{"formula": "rhombohedral Ir3In2S2", "sg": "R-3m", "xc": "r2SCAN", "ρ [g/cc]": 11.44, "E_hull (compound itself excluded from the hull) [meV per atom]": 1, "atomization energy per atom [eV per atom]": 4.99, "density of states at the Fermi energy [per eV per atom]": 0.55}
{"formula": "trigonal LaThBr", "sg": "P-3m1", "xc": "r2SCAN+rVV10", "ρ [g/cc]": 7.55, "E_hull (compound itself excluded from the hull) [meV per atom]": 164, "atomization energy per atom [eV per atom]": 4.93, "density of states at the Fermi energy [per eV per atom]": 0.61}
{"formula": "orthorhombic BaZnF4", "sg": "Cmcm", "xc": "r2SCAN+rVV10", "total magnetic moment per atom [Bohr magnetons per atom]": 0.00}
{"formula": "nantokite (CuCl)", "observed": "formation enthalpy = -137.2 kJ/mol (nantokite, 298 K)", "xc": "HSE06", "formation enthalpy [eV per atom]": -0.65}
{"formula": "rhombohedral LiCr(CO3)2", "sg": "R-3", "xc": "r2SCAN+U", "remark": "the magnetic order is undecided", "max. atomic moment [μB]": 2.48, "magnetization [T]": 0.39, "FM stabilisation energy against the most favourable competing order [meV per magnetic atom]": 0.0}
{"formula": "orthorhombic LiNb3Ir3Ga3", "sg": "Imm2", "xc": "r2SCAN", "formation enthalpy [eV per atom]": -0.59}
{"formula": "Co2TaAl", "sg": "Fm-3m", "xc": "r2SCAN", "formation enthalpy [eV per atom]": -0.50}
{"formula": "Rb2Sn2O5", "sg": "C2/m", "xc": "r2SCAN+rVV10", "shear modulus [GPa]": 23.4, "Young's modulus E [GPa]": 61.9}
{"formula": "rhombohedral Rb5I3BrCl", "sg": "R3m", "xc": "r2SCAN+rVV10", "ρ [g/cc]": 3.50, "E_hull (compound itself excluded from the hull) [meV per atom]": 10, "atomization energy per atom [eV per atom]": 3.00}
{"formula": "tetragonal VCr2Si6", "sg": "I4/mmm", "xc": "PBE", "formation enthalpy [eV per atom]": -0.38}
{"formula": "tetragonal KCuGaF6", "sg": "P4/nmm", "observed": "KCuGaF6 (P21/c): volume = 13.52 Å³/atom (diffraction)", "xc": "r2SCAN+rVV10", "volume [Å3/atom]": 13.4}
{"formula": "cubic RhSbTe", "sg": "P213", "xc": "r2SCAN", "calculated minimum direct energy gap [eV]": 0.78}
{"formula": "RbHgRhCl6", "sg": "Imma", "xc": "r2SCAN+rVV10", "volume [Å3/atom]": 28.3}
{"formula": "trigonal Cs3Sc2Br9", "sg": "P-3m1", "xc": "DD-r2SCANH with spin-orbit coupling", "excess of the smallest direct bandgap over the fundamental bandgap at the DD-r2SCANH level [eV]": 0.12}
{"formula": "triclinic Cs3NiO2(O2)2", "sg": "P-1", "xc": "r2SCAN+U", "max. atomic moment [μB]": 0.78, "magnetization [T]": 0.10, "FM stabilisation energy against the most favourable competing order [meV per magnetic atom]": -5}
{"formula": "orthorhombic LiCl·H2O", "sg": "Pmm2", "observed": "LiCl(H2O) (phase not stated): density = 1.78 g/cm³ (298 K)", "xc": "r2SCAN+rVV10", "ρ [g/cc]": 1.75, "E_hull (compound itself excluded from the hull) [meV per atom]": 33, "atomization energy per atom [eV per atom]": 3.57}
{"formula": "hexagonal SmPO4", "sg": "P6222", "case": "temperature: 1200", "xc": "PET-OMat corrected by r2SCAN, by classical dynamics", "mean linear thermal expansion coefficient from 300 to 1200 K by molecular dynamics with a DFT-corrected potential [ppm/K]": 6.3}
{"formula": "NdAc", "sg": "P4/mmm", "xc": "r2SCAN", "ρ [g/cc]": 7.67, "E_hull (compound itself excluded from the hull) [meV per atom]": 22, "density of states at the Fermi energy [per eV per atom]": 1.29}
{"formula": "cubic TaTl3Po4", "sg": "I-43m", "xc": "r2SCAN+rVV10", "ρ [g/cc]": 9.11, "E_hull (compound itself excluded from the hull) [meV per atom]": 41, "atomization energy per atom [eV per atom]": 3.30}
{"formula": "cubic CaCr2S4", "sg": "Fd-3m", "xc": "r2SCAN", "formation enthalpy [eV per atom]": -1.33}
{"formula": "hexagonal V2FeBe3", "sg": "P63/mmc", "xc": "r2SCAN", "total magnetic moment per atom [Bohr magnetons per atom]": 0.00}
{"formula": "ThAu2", "sg": "P6/mmm", "xc": "r2SCAN+rVV10", "ρ [g/cc]": 15.51, "atomization energy per atom [eV per atom]": 5.45, "density of states at the Fermi energy [per eV per atom]": 0.507}
{"formula": "tetragonal Tl5Zn2F13", "sg": "I4/mmm", "xc": "r2SCAN", "formation enthalpy [eV per atom]": -2.15}
{"formula": "Ruddlesden-Popper Sr3Mo2O7", "sg": "I4/mmm", "xc": "r2SCAN, with faces that a learned potential relaxed and DFT didn't", "energy of formation of a 5 nm nanocrystal based on surface slabs optimised with an ML potential instead of DFT [eV per atom]": -2.558}
{"formula": "triclinic Sr2Ni5O10Br2", "sg": "P-1", "xc": "r2SCAN+rVV10", "ρ [g/cc]": 4.30, "E_hull (compound itself excluded from the hull) [meV per atom]": 36, "atomization energy per atom [eV per atom]": 4.63}
{"formula": "monoclinic CaNi2Sn2", "sg": "P21/m", "xc": "PBE", "volume [Å3/atom]": 20.2}
{"formula": "hexagonal BaAuPb", "sg": "P63/mmc", "xc": "r2SCAN", "shear modulus [GPa]": 17, "Young's modulus E [GPa]": 44}
{"formula": "alpha-Bi2O3", "observed": "band gap = 2.8 eV (approximate)", "xc": "HSE06", "calculated band gap [eV]": 3.37}
{"formula": "AlPO4", "sg": "Cmcm", "case": "temperature: 300", "xc": "Boltzmann equation in PET-MAD (on a structure that the potential relaxed and DFT didn't)", "orientationally averaged κph at T = 300 K from the BTE with MLIP force constants [W/mK]": 15.80, "lattice thermal conductivity along the most conductive direction at 300 K from the Boltzmann transport equation with a machine-learned potential [W/mK]": 18.80, "lattice contribution to the thermal conductivity at 300 K, minimized over direction (Boltzmann equation, ML interatomic potential) [W/mK]": 10.2, "κL anisotropy (max/min) at 300 K from the phonon BTE with an ML potential": 1.84, "directionally averaged lattice thermal conductivity κL of the isotopically pure crystal at 300 K from the phonon BTE with an ML potential [W/mK]": 15.80, "average phonon broadening relative to mode frequency at 300 K from the BTE with a machine-learning force field [%]": 1.4}
{"formula": "orthorhombic ZnGaBS4", "sg": "P222", "xc": "r2SCANh", "volume [Å3/atom]": 18.2}
{"formula": "hexagonal Ca3CuSi5", "sg": "P-62m", "xc": "r2SCAN", "formation enthalpy [eV per atom]": -0.51}
{"formula": "Ni8Pd4Te5", "sg": "I4/m", "xc": "r2SCAN", "volume [Å3/atom]": 15.6}